At the DFT (LDA) level, a sheet of CoCl2 shows a magnetization M of 1.00 μ_B/atom.
According to DFT-PBE, Mn2Rh2SbIn3 [Pm, no. 6] (on the lattice of Mn2Rh2SbBi3) has a DOS within ~0.4 eV of E_F of 0.714 states/eV per atom and a largest atomic spin magnetic moment of 3.815 μ_B.
According to rev-vdW-DF2, Ti2W2SeSTe6 [Pm, no. 6] (+1.5% biaxial strain in the (001) plane) has an atomic volume of 25.3 Å^3/atom.
At the DFT-PBEsol level, Ni2Fe3Cr3C2 [P-4m2, no. 115] (+1.6% uniaxial strain along [110], other dimensions held) (remark: doubtful) shows a magnetization M of 0.56 μ_B/atom.
At the MACE-MPA-0+D3(BJ) (machine-learned potential) level, Zn2ScAl3O8 [Cm] shows an arithmetic mean of the Voigt and Reuss shear moduli of 73.57 GPa and a Young's modulus (Voigt–Reuss–Hill average) of 195.5 GPa.
According to rev-vdW-DF2, h-boron nitride (-0.8% uniaxial strain along [1-100]) has an electron band mass of 0.52 mₑ.
At the PET-MAD-S 1.6 (machine-learned potential) level, Hg2Na4SbAs [Amm2, no. 38] shows a formation energy from the elements of -0.32 eV atom⁻¹.
At the DFT-r2SCAN level, Si3CSn2 [P3m1] (+3% biaxial strain in the (0001) plane) shows a unit-cell parameter a of 3.995 Å, a c-axis lattice parameter of 9.540 Å, a theoretical density of 4.203 g/cc, a nearest-neighbor distance averaged over all atoms of 2.233 Å, a minimum distance from C to its nearest neighbors of 1.897 Å and a longest C–X distance (X = first-shell neighbor) of 1.897 Å.
As measured, SiO2 (P42/mnm) has a highest zone-centre phonon of 966.2 cm⁻¹ (Raman). According to DFT-PBE, silicon(IV) oxide [Imma, no. 74] (remark: without LO-TO splitting) has a highest phonon wavenumber at q = 0 (without LO–TO splitting) of 1214 cm^-1.
At the DFT-PBE level, Ni4PtFe [P3m1, no. 156] (+1% biaxial strain in the (0001) plane, other dimensions held) shows a DOS within ~0.2 eV of E_F of 1.426 states/eV per atom, a spin polarisation near the Fermi level of -74.10 % and a largest atomic spin magnetic moment of 2.607 μ_B.
As measured, AgCrSe2 (R3m) has an ordered moment of 2.58 μB (layered R3m, ordered Ag, for Cr, 1.5 K, neutron powder diffraction). At the DFT-r2SCAN level, silver chromium diselenide [R3m, no. 160] shows a largest atomic spin magnetic moment of 3.116 μ_B.
At the DFT-PBE level, GaIn3N4 [P3m1, no. 156] (+1.6% uniaxial strain along [0001]) shows an atomic volume of 15.1 Å^3/atom.
At the DFT-PBE level, zirconium(III) nitride [P63/mmc, no. 194] shows a DOS within ~0.2 eV of E_F of 0.345 states/eV per atom.
According to PBE0@PBE, Mo2SSe2Te [P3m1, no. 156] has a theoretical E_g of 1.57 eV.
At the r2SCAN+rVV10 level, PtWS4 [P-6m2, no. 187] (+2% biaxial strain in the (0001) plane) shows a DOS within ~0.2 eV of E_F of 0.449 states/eV per atom.
In experiments on CdF2 (Fm-3m) at ambient pressure, the band gap is 8.0 eV (approximate value). According to DFT (LDA), cubic cadmium difluoride (at 1.5 GPa) has a theoretical E_g of 3.05 eV.
According to DFT-PBEsol, AlScB2N4 [Pm, no. 6] (-2% uniaxial strain along [001]) has a longest B–X distance (X = first-shell neighbor) of 1.734 Å and an average lateral strain of 0.701 %.
At the DFT-PBE level, NbBa2ScO6 [P4/mmm, no. 123] (+1.6% biaxial strain in the (001) plane) shows a theoretical E_g^dir of 0.663 eV.
When ZnS (F-43m) is measured, the formation enthalpy is -206.1 kJ/mol. According to DFT (LDA), zincblende zinc monosulfide [F-43m, no. 216] (remark: doubtful: it includes the strain energy of another functional's geometry) has a formation energy from the elements of -0.87 eV atom⁻¹.
At the MACE-MPA-0 (machine-learned potential) level, Zr2NiP [P21/m] (+2.4% biaxial strain in the (001) plane, other dimensions held) shows an E_strain of 19.46 meV atom⁻¹ and a half-trace of the in-plane stress tensor (compression negative) of 7.391 GPa.
Experiment gives CrTe2 (P-3m1) a = 3.782, c = 6.02 Å (single crystal, 120 K, single-crystal X-ray diffraction). At the rVV10 level, 1T-CrTe2 [P-3m1] shows a unit-cell parameter a of 3.869 Å, a c-axis lattice parameter of 6.168 Å, a theoretical density of 6.380 g/cc and a nearest-neighbor distance averaged over all atoms of 2.723 Å.
According to DFT-r2SCAN, TiHfSi2 [P21/m, no. 11] has a DOS within ~0.2 eV of E_F of 0.249 states/eV per atom.
At the DFT-r2SCAN level, Sn3CuAu2 [C2/m, no. 12] (-2.4% biaxial strain in the (100) plane) shows an atomic volume of 21.0 Å^3/atom.
At the DFT-r2SCAN level, SnHf2SiO8 [I-4m2, no. 119] (-4.5% biaxial strain in the (110) plane) shows a direction-averaged hole mass m_h (harmonic mean) of 3.622 mₑ, an E_strain of 51.57 meV atom⁻¹ and a half-trace of the in-plane stress tensor (compression negative) of -15.90 GPa.
At the DFT-r2SCAN level, Hf2Ti4CN [P-3m1, no. 164] shows an atomic volume of 15.0 Å^3/atom.
As measured, AlSb (F-43m) has a volume of 28.86 Å³/atom (diffraction). According to DFT-PBE, AlSb [F-43m] has an atomic volume of 30.1 Å^3/atom.
According to HSE06@PBE, GeSi3C4 [P3m1, no. 156] (-1.5% uniaxial strain along [0001]) has a theoretical E_g of 2.93 eV.
According to DFT-PBEsol, ZrFe2BaO6 [P4/mmm, no. 123] has a theoretical density of 6.903 g/cc, a nearest-neighbor distance averaged over all atoms of 2.009 Å, a unit-cell parameter a of 3.752 Å and a mean bond length between the Fe site and its 6 nearest neighbours of 1.888 Å.
According to PBEsol+U, SrCeO3 [P3m1] has an atomic volume of 15.1 Å^3/atom.
As measured, SiC (3C, F-43m) has a smallest direct gap of 6.0 eV (298 K). According to r2SCANh, 2H-SiC [P63mc] (started as wurtzite) has a theoretical E_g^dir of 5.079 eV.
According to DFT-PBE, W3Ta [Ama2, no. 40] (+2.25% uniaxial strain along [001], other dimensions held) has a nearest-neighbor distance averaged over all atoms of 2.649 Å, a minimum distance from W to its nearest neighbors of 2.564 Å and a longest W–X distance (X = first-shell neighbor) of 3.233 Å.
At the DFT (LDA) level, SiSn [P3m1, no. 156] shows an atomic volume of 26.5 Å^3/atom.